DFT results

PET-MAD-S 1.6 (machine-learned potential) predicts that α-strontium disilicide has a volume of 23 Å³/atom. When it is measured, the volume is 23.26 Å³/atom (diffraction).